At the DFT-PBE level, bilayer nickelate La₃Ni₂O₆ shows an atomic volume of 14.0 Å3/atom. Experiment gives La3Ni2O6 (I4/mmm) a volume of 13.83 Å³/atom (298 K, diffraction).
At the DFT-PBE level, monoclinic TmNi₂B₂ in C2/c (no spin) shows an atomic volume of 11.9 Å3/atom.
At the DFT (r2SCAN) level, Au5Sn in R32 shows an atomic volume of 18.4 Å3/atom. When Au5Sn (R32) is measured, the volume is 17.88 Å³/atom (diffraction).
According to DFT (r2SCAN), orthorhombic Ba₃In₂Sn₂ in Immm has an atomic volume of 38.5 Å3/atom.
At the DFT (r2SCAN) level, orthorhombic Y₂Pt₃Si₅ in Ibam shows an atomic volume of 17.0 Å3/atom.
At the r²SCAN+rVV10 level, monoclinic Ca₂La₂Cu₄O₉ in C2/m shows an atomic volume of 12.8 Å3/atom.
According to r²SCAN+rVV10, monoclinic CuFeO(PO₄) in C2/c has an atomic volume of 10.7 Å3/atom. In experiments on CuFeO(PO4) (Pnma), the volume is 10.77 Å³/atom (diffraction).
According to r²SCAN+U+rVV10, cubic MnNbF₆ in Fm3̄m has an atomic volume of 17.0 Å3/atom. Measurements on MnNbF6 (R-3) find a volume of 15.07 Å³/atom (4 K, diffraction).
At the r²SCAN+rVV10 level, tetragonal BeAl₂Se₄ in I4̄ shows an atomic volume of 22.1 Å3/atom.
At the DFT-PBEsol level, monoclinic TlBiO₂ in P2₁/m shows an atomic volume of 20.3 Å3/atom.
At the DFT-PBE level, tetragonal VO(AsO₄) in P4/n shows an atomic volume of 14.8 Å3/atom. Experiment gives VO(AsO4) (P21/c) a volume of 11.92 Å³/atom (298 K, diffraction).
At the DFT (r2SCAN) level, rhombohedral HfN in R3̄m shows an atomic volume of 11.6 Å3/atom. Experiment gives HfN (Fm-3m) a volume of 11.53 Å³/atom (diffraction).
At the r²SCAN+rVV10 level, monoclinic V₂PO₄N in Cc shows an atomic volume of 10.9 Å3/atom.
At the r²SCAN+rVV10 level, tetragonal NaLiB₂O₄ in I4̄ shows an atomic volume of 7.8 Å3/atom.
According to r²SCAN+rVV10, HgCr2O4 in Fd-3m has an atomic volume of 11.6 Å3/atom. Measurements on it find a volume of 11.53 Å³/atom (293 K, diffraction).
According to DFT (r2SCAN), monoclinic Cs₃Cu₂(ClO₄)Cl₆ in Cm has an atomic volume of 26.3 Å3/atom.